Calculated properties

formula	symmetry	system	theory	remark	electron affinity (EA) [eV]	experiment
CdMnS$_{2}$	R3m	(11-20) facet, d$_{slab}$ = 8.2 Å	PBE	not the ground state	4.27	-
ZrTiS$_{6}$	-	two-dimensional (2D) nanosheet	r2SCAN+D3(BJ)-ATM	doubtful	5.17	-
barium dichloride	-	(10-10) surface slab, ~14 Å thick, outermost Cl replaced by Br	PBE+D3(BJ)	-	2.45	-
W$_{2}$MoS$_{5}$Se	-	neutral W vacancy (next to 5 S and 1 Se) in a sheet, supercell of 27 atoms	PBE	doubtful	5.44	-
polar orthorhombic hafnium(IV) oxide	Pca2$_{1}$	(100) facet, d$_{slab}$ = 10.5 Å	r2SCAN	-	2.77	HfO2 (phase not stated): electron affinity = 2.7 eV
MgO	Fm-3m	(110) surface, 9.0 Å film	LAK	-	2.51	MgO (Fm-3m): electron affinity = 1.2 eV
beta-gallium sesquioxide	-	(100) facet, d$_{slab}$ = 17.9 Å	revPBE+D3(BJ)	-	4.54	electron affinity = 4 eV (single crystal, (100) face, photoemission spectroscopy)
Sc$_{3}$Al$_{2}$N$_{5}$	I4/mmm	(110) facet, d$_{slab}$ = 8.7 Å	optB88-vdW	-	2.70	-